Li2CaSiO4 (I-42m), at 2.5 GPa / SCAN / calculated VBM–CBM gap: 6.30 eV
LiZnP (F-43m) / GW (G0W0 from PBE) / calculated VBM–CBM gap: 1.83 eV [measured: band gap = 2.04 eV (direct)]
Cd5Te6Zn (R3) / LDA (VWN) / calculated VBM–CBM gap: 0.58 eV
SrAu2O4 (I41/a) / PW91 / calculated VBM–CBM gap: 1.40 eV
CFeRuS (Pmn2_1) / HSE / calculated VBM–CBM gap: 0.00 eV
Ga4P3As (Amm2), at 1.5 GPa / r2SCAN+SOC / calculated VBM–CBM gap: 1.59 eV [measured: GaP0.75As0.25 (alloy, F-43m): band gap = 2.12 eV (300 K, indirect, single-crystal epitaxial film, optical measurement)]
LaBiAl2O6 (R32), +2% biaxial strain in the (0001) plane, other dimensions held / HSE06@PBE / calculated VBM–CBM gap: 3.79 eV
PtS8Sn3 (R-3m), +0.8% biaxial strain in the (0001) plane / vdW-DF / calculated VBM–CBM gap: 0.95 eV
WMoTe4 (Pm) / PBE+D3(BJ) / calculated VBM–CBM gap: 0.00 eV
half-Heusler GePtTi, +2.4% uniaxial strain along [001] / GW (G0W0 from PBE) / calculated VBM–CBM gap: 1.16 eV
ordered In0.4Al0.6P (Imm2), +2% biaxial strain in the (100) plane, other dimensions held / HSE06@PBE / calculated VBM–CBM gap: 1.94 eV
cubic I3PbRb (Pm-3m) / GW (G0W0 from PBE) / calculated VBM–CBM gap: 2.02 eV
Ga2S3 (P-3m1), on the lattice of In2S3 / PBE0 / calculated VBM–CBM gap: 1.39 eV [measured: unstrained Ga2S3 (Cc): band gap = 3.4 eV]
ordered CsPbBr1.5Cl1.5 (R-3m), -1% biaxial strain in the (0001) plane / rev-vdW-DF2 / calculated VBM–CBM gap: 1.84 eV [measured: unstrained CsPbBr1.5Cl1.5 (alloy, Pnma): band gap = 2.6 eV (diffuse reflectance)]
rock salt OSr (Fm-3m) / GW (G0W0 from PBEsol) / calculated VBM–CBM gap: 5.04 eV [measured: band gap = 5.8 eV]
AlCuSSe (R3m) / HSE (remark: doubtful: the step to a band edge, which was taken from another method's bands, may not hold here) / calculated VBM–CBM gap: 1.28 eV
BiInNi2 (P4mm), at 12 GPa / GGA-PBEsol / calculated VBM–CBM gap: 0.00 eV
In2ScAlN4 (Cm), on the lattice of In2GaAlN4 / PBE0 / calculated VBM–CBM gap: 2.96 eV
CTa (P3m1), at 4 GPa / GGA-PBEsol / calculated VBM–CBM gap: 0.00 eV
I2SrTi (P-3m1), on the lattice of SrZrI2 / GGA-PBEsol / calculated VBM–CBM gap: 0.00 eV
As2Cl2SbTa (P-6m2) / PBE+D3(BJ) / calculated VBM–CBM gap: 0.00 eV
Pt2GeSi (P4/mmm), at 8 GPa / r²SCAN / calculated VBM–CBM gap: 0.00 eV
PtPdNi2 (P4mm) / DFT-LDA / calculated VBM–CBM gap: 0.00 eV
ordered CuI0.25Cl0.75 (P-43m), -2% biaxial strain in the (111) plane / optB88-vdW / calculated VBM–CBM gap: 0.65 eV